Simulation summary

When ordered Ge₁.₅Si₁.₅N₄ (R3, no. 146) (-2.4% biaxial strain in the (0001) plane) is calculated with HSE06@PBE, the calculated direct band gap is 4.810 eV.

We ran PBEsol on ZrMoS5 (I4mm) and found that its electronic DOS in a window of about ±0.2 eV centered on the Fermi energy is 0.522 states/eV per atom.

When Ta₂HfW₂C₅ (C2/m, no. 12) is calculated with PBEsol, the E_f is -0.43 eV per atom.

When rock-salt titanium nitride (+1.5% biaxial strain in the (110) plane) is calculated with MACE-MPA-0 (machine-learned potential), the cell volume per atom is 9.7 Å3/atom. In the lab, unstrained TiN (Fm-3m) shows a volume of 9.51 Å³/atom (diffraction).